rock salt TiC (space group Fm-3m)
functional: BEEF-vdW
G_iso: 180 GPa
polycrystalline Young's modulus E: 436 GPa
aggregate Poisson's ratio: 0.209
c11: 517 GPa
c12: 116 GPa
c13: 116 GPa
measured: shear modulus = 182 GPa (isotropic average of measured elastic constants), Young's modulus = 430 GPa (rocksalt), Poisson's ratio = 0.19 (face centered cubic), C11 = 500 GPa, C12 = 113 GPa

V2GeC (space group P63/mmc)
functional: revPBE
G_iso: 99.1 GPa
polycrystalline Young's modulus E: 250 GPa
aggregate Poisson's ratio: 0.261
c11: 286 GPa
c12: 113 GPa
c13: 125 GPa

chalcopyrite ZnGeAs2
functional: SCAN
G_iso: 43.6 GPa
polycrystalline Young's modulus E: 108 GPa
aggregate Poisson's ratio: 0.242
c11: 111 GPa
c12: 49.5 GPa
c13: 50.2 GPa

antifluorite Mg2Ge (space group Fm-3m)
functional: rVV10
G_iso: 41.3 GPa
polycrystalline Young's modulus E: 96.7 GPa
aggregate Poisson's ratio: 0.169
c11: 104 GPa
c12: 20.9 GPa
c13: 20.9 GPa
measured: shear modulus = 46.9 GPa (single crystal, isotropic average of measured single-crystal elastic constants), C11 = 118 GPa (single crystal, 298 K, adiabatic), C12 = 23 GPa (sound velocities)

inverse spinel Fe2TiO4 (space group Imma)
functional: rev-vdW-DF2
G_iso: 44.7 GPa
polycrystalline Young's modulus E: 123 GPa
aggregate Poisson's ratio: 0.378

Mo2BC (space group Cmcm)
functional: optB86b-vdW
G_iso: 189 GPa
polycrystalline Young's modulus E: 475 GPa
aggregate Poisson's ratio: 0.257
c11: 538 GPa
c12: 211 GPa
c13: 224 GPa
measured: Young's modulus = 460 GPa (orthorhombic)

andradite (Ca3Fe2Si3O12)
functional: DFT-r2SCAN
G_iso: 87.4 GPa
polycrystalline Young's modulus E: 221 GPa
aggregate Poisson's ratio: 0.262
c11: 283 GPa
c12: 90.6 GPa
c13: 90.6 GPa
measured: shear modulus = 90 GPa (andradite, garnet, single crystal, 298 K, 96 mol% andradite), C11 = 289 GPa (andradite, garnet, single crystal, 298 K, 96 mol% andradite), C12 = 92 GPa (andradite, garnet, single crystal, 298 K, 96 mol% andradite)

UO2 (space group Fm-3m)
functional: optB88-vdW
G_iso: 90.6 GPa
polycrystalline Young's modulus E: 237 GPa
aggregate Poisson's ratio: 0.309
c11: 378 GPa
c12: 121 GPa
c13: 121 GPa
measured: shear modulus = 87.6 GPa (298 K, isotropic average from single-crystal elastic constants), Young's modulus = 230 GPa (ceramic), Poisson's ratio = 0.324 (fluorite, 296 K, Hill average of measured single-crystal constants, ultrasonic pulse), C11 = 390 GPa (fluorite, single crystal, 298 K), C12 = 121 GPa (single crystal, 300 K)

TmZn (space group Pm-3m)
functional: PBE0
G_iso: 44.4 GPa
polycrystalline Young's modulus E: 110 GPa
aggregate Poisson's ratio: 0.235
c11: 107 GPa
c12: 50.2 GPa
c13: 50.2 GPa
measured: shear modulus = 38.1 GPa (single crystal, 300 K, Hill average of measured single-crystal elastic constants), Young's modulus = 97 GPa (single crystal, 300 K, Hill average of measured single-crystal elastic constants), Poisson's ratio = 0.27 (single crystal, 300 K, Hill average of measured single-crystal elastic constants), C11 = 103 GPa (300 K), C12 = 55.23 GPa (300 K)

orthorhombic SmAlO3
functional: BLYP
G_iso: 104 GPa
polycrystalline Young's modulus E: 259 GPa
aggregate Poisson's ratio: 0.247
c11: 252 GPa
c12: 109 GPa
c13: 95.5 GPa
measured: shear modulus = 123 GPa (perovskite, isotropic aggregate value)

Cr3Si (space group Pm-3n)
functional: r²SCAN+D3
G_iso: 171 GPa
polycrystalline Young's modulus E: 382 GPa
aggregate Poisson's ratio: 0.119
c11: 425 GPa
c12: 38.0 GPa
c13: 38.0 GPa
measured: shear modulus = 137 GPa, Young's modulus = 351 GPa, Poisson's ratio = 0.286, C11 = 415.5 GPa (single crystal, ultrasonic wave speeds), C12 = 98.7 GPa

perovskite SmScO3
functional: vdW-DF3-opt2
G_iso: 86.7 GPa
polycrystalline Young's modulus E: 223 GPa
aggregate Poisson's ratio: 0.285
c11: 304 GPa
c12: 118 GPa
c13: 130 GPa

gahnite (ZnAl2O4)
functional: revTPSS
G_iso: 99.4 GPa
polycrystalline Young's modulus E: 256 GPa
aggregate Poisson's ratio: 0.287
c11: 284 GPa
c12: 158 GPa
c13: 158 GPa
measured: shear modulus = 95.1 GPa (gahnite, Voigt-Reuss-Hill average, Brillouin scattering), Young's modulus = 242 GPa (spinel, ceramic, fully dense), C11 = 295 GPa (spinel, single crystal, 298 K, Brillouin scattering), C12 = 163 GPa (spinel, single crystal, 298 K, Brillouin scattering)

nichromite (NiCr2O4)
functional: LAK
G_iso: 69.0 GPa
polycrystalline Young's modulus E: 185 GPa
aggregate Poisson's ratio: 0.338
c11: 256 GPa
c12: 156 GPa
c13: 156 GPa
measured: C11 = 252 GPa (spinel), C12 = 140 GPa (spinel)

chalcopyrite CuGaS2 (space group I-42d)
functional: DFT-r2SCAN
G_iso: 39.4 GPa
polycrystalline Young's modulus E: 103 GPa
aggregate Poisson's ratio: 0.301
c11: 117 GPa
c12: 68.5 GPa
c13: 70.2 GPa

otavite (CdCO3) (space group R-3c)
functional: LAK
G_iso: 36.4 GPa
polycrystalline Young's modulus E: 98.2 GPa
aggregate Poisson's ratio: 0.348
c11: 189 GPa
c12: 96.8 GPa
c13: 81.6 GPa